compound, space group, case, functional, remark, result, experimental value
Na2TaNbO6, P4/mmm, -, DFT-PBE, doubtful, hole eff. mass (directional harmonic avg.) 1.660 mₑ, -
CsCl-type HfOs, -, biaxially strained by -1% in the (111) plane, rev-vdW-DF2, -, minimum optical phonon frequency ω_min at the Γ point (imaginary modes negative) 154.0 1/cm, -
Sr3ZrHf2O9, P4/mmm, -, DFT-r2SCAN, doubtful: it includes the strain energy of another functional's geometry, formation enthalpy -3.59 eV atom⁻¹, -
NbP, I41md, -, DFT (LDA), -, V/N 15.4 Å3/atom, -
Zr2S3Se, -, sheet, DFT-PBEsol, -, average in-plane Young's modulus of the sheet 72.20 N/m, -
zincblende HgSe, -, -, DFT-PBEsol, -, V/N 29.0 Å3/atom, volume = 27.98 Å³/atom (diffraction)
LuInGa2O6, P-3m1, biaxially strained by -3% in the (0001) plane, DFT-PBEsol, -, minimum optical phonon frequency ω_min at the Γ point (imaginary modes negative) 75.08 1/cm, -
SrIn2P2, P63/mmc, +1.5% strain applied along the [0001] axis, HSE06@PBE, -, computed bandgap 1.09 eV, -
CuGaO2, Cmc21, at 2.5 GPa, DFT-PBE, -, V/N 11.9 Å3/atom, CuGaO2 (R-3m) at ambient pressure: volume = 11.32 Å³/atom (diffraction)
Zn3InGaO6, R3m, +3% uniaxial strain along [0001], DFT-PBE, -, a 3.311 Å; lattice parameter c 43.31 Å; ρ_calc 5.776 g/cm^3; ⟨d_NN⟩ 2.020 Å; shortest bond length from O to its first coordination sphere 1.911 Å; maximum first-shell bond length around oxygen 2.223 Å, -
HgZn3S2Se2, P3m1, -, DFT-PBE, -, computed minimum direct band gap 0.675 eV, -
GeSiN2O, P21, biaxially strained by +1.2% in the (001) plane, HSE06@PBE, -, computed minimum direct band gap 5.222 eV, -